PBEsol run on In4Se3 (Pnnm), temperature: 300 finished: lattice thermal conductivity in its best direction at 300 K by the Boltzmann equation in PBEsol = 0.95 W/(m K), mean lattice thermal conductivity with one isotope of each element at 300 K by the Boltzmann equation in PBEsol = 0.65 W/(m K), share of the heat-carrying phonons' scattering that is by four-phonon collisions at 300 K by the Boltzmann equation in PBEsol = 17.0 %, free path beyond which half of the heat is carried at 300 K by the Boltzmann equation in PBEsol = 15.6 nm, lattice thermal conductivity along a at 300 K by the Boltzmann equation in PBEsol = 0.52 W/(m K), lattice thermal conductivity along b at 300 K by the Boltzmann equation in PBEsol = 0.46 W/(m K); vs observed: thermal conductivity = 0.84 W/(m K) (polycrystal, 323 K, less the electrons' part, laser flash)
AMSET without the carriers' screening of phonons (r²SCAN's bands fitted to HSE06's, with spin-orbit coupling) run on rhombohedral CdGaSbTe (R3m) finished: Seebeck coefficient with 10¹⁹ electrons per cm³ at 600 K by AMSET = -84 μV/K, rate at which polar phonons scatter electrons in the pure crystal at 600 K = 13.4 per ps, share of polar phonons in the pure crystal's scattering of electrons at 600 K = 90 %, conductivity with 10¹⁹ electrons per cm³ at 600 K by AMSET = 996 S/cm
r²SCAN+U run on tetragonal Au₂BaO₄ (I4₁/a) finished: bulk modulus = 104 GPa
rev-vdW-DF2 run on monoclinic SbSe₄Te (P2/m) finished: volume = 27 Å³/atom
anisotropic Eliashberg theory in r²SCAN run on trigonal OZr₂ (P3̄m1) finished: superconducting temperature by anisotropic Eliashberg theory in r2SCAN, with any correction for spin-orbit coupling = 0.2 K
LDA run on monoclinic Ir₂Mg₃Y₄ (P2/m), (101̄) facet finished: surface energy = 0.9 J/m2
HSE06 run on monoclinic BeF₆LuRb (P2₁/m) finished: net magnetic moment = 0.0 μB/atom
r²SCAN+rVV10 run on tetragonal AuPb₃ (I4̄2m), (211) facet finished: surface energy = 0.6 J/m2
r2SCAN run on tetragonal GaSiTa₄ (I422), (111) facet finished: surface energy = 2.6 J/m2
r2SCAN run on triclinic MgNi₃O₆ (P1̄), (1̄13) facet finished: ionization energy = 5.7 eV
PBEsol run on tetragonal Al₂GeSe (I4̄2d), carriers: holes, per-atom: 0.1 finished: superconducting temperature with 0.1 holes per atom = 13.5 K, superconducting temperature by anisotropic theory with 0.1 holes per atom = 14.5 K, electron-phonon coupling λ with 0.1 holes per atom = 1.48, logarithmic mean energy of the phonons that couple with 0.1 holes per atom = 9.5 meV
r²SCAN, for the best-conducting or the mean polarisation run on orthorhombic In₃La₂Sn₃ (Pmmm) finished: energy of the lowest plasmon for the best-conducting or the mean polarisation = 12.67 eV